Calculated properties

With r2SCAN, we obtain for GaAl2N3 (space group Cm, no. 8) (Cm ordered phase, 50% dissimilar pairs) a volume of 11 Å³/atom.
Calculations on CdSnSb2 (space group P3m1, no. 156) (+2% strain applied along the [0001] axis) with SevenNet-0 (machine-learned potential) yield a volume of 37 Å³/atom.
Calculations on Pb3Si7 (space group R3m, no. 160) with PBEsol yield a volume of 25 Å³/atom.
Calculations on CaZn2 (space group Imma) with PBEsol yield a volume of 20 Å³/atom.
Calculations on MgH4ZnO4 (space group P2/m, no. 10) (-1.2% biaxial strain parallel to (100)) with PBE+D3(BJ) yield a volume of 8 Å³/atom.
With PW91, we obtain for ScGe2TaO6 (space group Fm-3m, no. 225) a volume of 13 Å³/atom.
With optB88-vdW, we obtain for K2PtH4 (space group I4/mmm, no. 139) a volume of 18 Å³/atom.
Calculations on CaCd3Zn2O6 (space group P3m1, no. 156) with MACE-MPA-0 (machine-learned potential) yield a volume of 16 Å³/atom.
Calculations on ordered Mg0.5Cd0.5Se (space group R3m, no. 160) with PBE yield a volume of 28 Å³/atom.
With r2SCAN, we obtain for ordered Na0.5Li0.5S (space group P3m1, no. 156) a volume of 19 Å³/atom.
With LDA, we obtain for ilmenite NaSbO3 (space group R-3, no. 148) (+1% biaxial strain parallel to (0001)) a volume of 13 Å³/atom. Experimentally, unstrained NaSbO3 (R-3) has a volume of 12.92 Å³/atom (diffraction).
With MACE-MPA-0 (machine-learned potential), we obtain for Mn6GaSn (space group P-6m2, no. 187) (+1.6% strain applied along the [0001] axis) a volume of 14 Å³/atom.
With PBEsol, we obtain for Li4InVO6 (space group Cm) (-1% biaxial strain in the (001) plane) a volume of 11 Å³/atom.
With PBEsol, we obtain for TaP (space group P6_3mc, no. 186) a volume of 19 Å³/atom.
With PET-MAD-S 1.6 (machine-learned potential), we obtain for LiPb2O6I (space group Fm-3m, no. 225) (+3% biaxial strain parallel to (111)) a volume of 13 Å³/atom.
With PBE+D3(BJ), we obtain for wurtzite AlN (space group P6_3mc, no. 186) a volume of 10 Å³/atom. As measured, AlN (P63mc) has a volume of 10.43 Å³/atom (diffraction).